First-principles data

[HSE06 hybrid DFT] Ca3Al2O6 [I4/mmm]: calculated VBM–CBM gap = 4.2 eV
[vdW-DF3-opt2] rhombohedral PtIr₃ [#166]: density = 21.99 g/cm^3, energy relative to competing phases = 18 meV per atom, DOS(EF) = 1.27 per eV per atom
[r2SCAN+rVV10] monoclinic RbC₃O₃ [#12]: volume per atom = 13 Å³ per atom [measured: volume = 13.95 Å³/atom (223 K, diffraction)]
[r2SCAN meta-GGA] LiAlSi [F-43m]: percentage of the positive CTE contribution offset by negative-Grüneisen modes at 300 K (r2SCAN) = 0.00 %, αV/3 at 300 K (r2SCAN, full QHA) = 12.2 10⁻⁶/K
[r2SCAN's bands fitted to HSE06's (with spin-orbit coupling)] 1T-SnSe2 [P-3m1], temperature: 900, bands: hse06, carriers: holes, doping: 19: HSE06+SOC band gap of the bands used = 1.07 eV
[HSE06 hybrid DFT] orthorhombic Mg₂BO₃F [#62]: maximum directional lattice thermal conductivity κ_lat at T = 300 K (BTE with HSE06 force constants) = 10.88 W/(m·K)
[r2SCAN meta-GGA] monoclinic MgCu₂SiSeS₃ [#8]: E_f = -0.8 eV atom⁻¹
[Boltzmann equation in r2SCAN, with Si's mass set to 72.6] FeSi-type OsSi, temperature: 300, mass of: Si, mass: 72.6: Tr(κph)/3 at T = 300 K from the phonon Boltzmann equation at the r2SCAN level, with one atomic species assigned a different mass = 11.91 W/(m·K), r2SCAN Boltzmann-transport lattice thermal conductivity κl along the best-conducting direction at 300 K after mass substitution on one element = 11.91 W/(m·K), r2SCAN BTE phonon thermal conductivity κph in the direction of poorest heat conduction at 300 K, with one element assigned a different mass = 11.91 W/(m·K), ratio of maximum to minimum directional lattice thermal conductivity at 300 K from the Boltzmann transport equation with r2SCAN and an altered atomic mass for one element = 1.00, direction-averaged κL at 300 K without isotope scattering (r2SCAN phonon BTE, modified atomic mass for one element) = 12.06 W/(m·K), mean relative phonon linewidth at 300 K (BTE, r2SCAN, one element's mass changed) = 0.55 %
[Boltzmann equation in r2SCAN] chalcopyrite MgSiP₂: off-diagonal share of the lattice thermal conductivity at 300 K from r2SCAN Boltzmann transport = 0.86 %, lattice thermal conductivity anisotropy ratio κ_max/κ_min at 300 K (BTE, r2SCAN) = 1.02, lowest directional κL at 300 K (r2SCAN, phonon BTE) = 26.02 W/(m·K), r2SCAN BTE mode-averaged phonon linewidth normalized by frequency at 300 K = 0.58 %, average lattice thermal conductivity at 300 K (r2SCAN) = 26.4 W/(m·K)
[r2SCAN+rVV10] Ce3Th4O14 [C2/m]: net magnetic moment μ = 0.0 μ_B/atom
[DFT (PBEsol)] tetragonal Ga₃Nb₅(321) surface [#140]: surface energy γ = 2.4 J m-2
[r2SCAN meta-GGA] cubic Bi₄AlIn₃ [#215]: calculated VBM–CBM gap = 0.0 eV